DFT results

| Compound | Space group | Case | lab value | Method | Remark | Calculated bandgap [eV] |
|---|---|---|---|---|---|---|
| MnFe₃ | Pm3̄m | - | - | GGA-PBE | doubtful | 0.00 |
| Li₂TeO₃ | C2/c | - | - | HSE06@PBE | - | 4.62 |
| ordered Hg₀.₅Mg₀.₅Se | P6₃mc | - | - | r2SCAN+rVV10 | - | 0.61 |
| zinc-blende SnC | - | ε_[110] = +1.6%, uniaxial | - | GW (G₀W₀@PBE) | - | 1.17 |
| Cd4S2SeTe | P3m1 | P3m1 order with 10% unlike pairs | - | GGA-PBEsol | - | 0.00 |
| Cu₆STe₅ | Pmm2 | under biaxial strain of +0.5% in the (001) plane | - | LDA | - | 0.00 |
| Sc4AlGaN6 | C2/m | - | - | GGA-PBE | - | 0.64 |
| SiC | R3̄m | - | SiC (6H): band gap 3.02 eV (below 5 K) | r²SCAN | - | 0.70 |
| SnZrS₄ | - | 2D sheet | - | GGA-PBEsol | - | 0.25 |
| GeO | - | sheet | - | GGA-PBEsol | - | 2.09 |
| ordered AlP₀.₈As₀.₂ | I4̄ | ε_[001] = +1.2%, uniaxial | - | HSE06@PBE | - | 2.21 |
| defect chalcopyrite CdAl2S4 | I-4 | -1.2% biaxial strain in the (110) plane | unstrained CdAl2S4 (I-4): band gap 3.82 eV (single crystal, 295 K, transmittance and reflectance) | PBEsol+D3 | - | 2.79 |
| AlGaIn₂As₄ | Pmm2 | under biaxial strain of -2.4% in the (100) plane | - | GGA-PBEsol | - | 0.26 |
| Zr₂LaKO₆ | I4̄2m | +2.4% biaxial strain in (001), no Poisson relaxation | - | r2SCAN+rVV10 | - | 3.93 |
| rhombohedral LaGaO₃ | - | under biaxial strain of -1.2% in the (0001) plane | unstrained LaGaO3 (orthorhombic perovskite, Pnma): band gap 4.4 eV | HSE06@PBE | - | 5.12 |
| Al₂InBN₄ | Cm | - | - | r²SCAN | - | 2.20 |
| MoSSe | P6̄m2 | ε_[0001] = +1%, uniaxial | MoSSe (Janus 1H monolayer, P3m1): optical gap 1.75 eV (monolayer, 77 K, photoluminescence) | PBE0@PBE | - | 1.92 |
| AuCoNbY | Amm2 | - | - | LDA (VWN) | - | 0.00 |
| FeSbAs | Pmn2₁ | under biaxial strain of -1% in the (001) plane | - | revPBE | - | 0.00 |
| B₄N₂AsP | P1 | uniaxial [001] strain of +2%, laterally clamped | - | GGA-PBE | - | 0.00 |
| Al₃Cu | I4/mmm | - | - | WC | - | 0.00 |
| PbCsI₂Br | P4/mmm | P = 2 GPa | - | HSE06@PBE | - | 1.20 |
| ordered W₀.₅Mo₀.₅Te₂ | P2₁/m | ε_[010] = -1.2%, uniaxial | - | r2SCAN+D3(BJ) | - | 0.00 |
| orthorhombic CaCl2 | Pnnm | - | band gap 10.5 eV (single crystal, XPS and quantum yield) | GGA-PBEsol | - | 5.25 |
| WN | P63mc | -1% uniaxial strain along [0001] | - | LDA | - | 0.00 |
| ZrHfSi₂O₈ | I4̄m2 | under biaxial strain of +2% in the (110) plane | - | GGA-PBEsol | - | 4.60 |
| InAl5Sb2As4 | Pmm2 | - | - | PBE0@PBE | - | 1.88 |
| HfSeTe | P2/m | +1.2% uniaxial strain along [100] | - | vdW-DF-cx | - | 0.00 |
| CdSnGe₂P₄ | Cm | - | - | GGA-PBEsol | - | 0.00 |
| ScB₂N₃ | Cmc2₁ | constrained to the AlB₂N₃ lattice | - | GGA-PBE | - | 0.98 |
| LaCaNaCl₆ | P312 | - | - | GGA-PBEsol | - | 4.58 |
| CuLaSTe | P2₁/c | +1.5% biaxial strain in (010), no Poisson relaxation | - | HSEsol | - | 1.06 |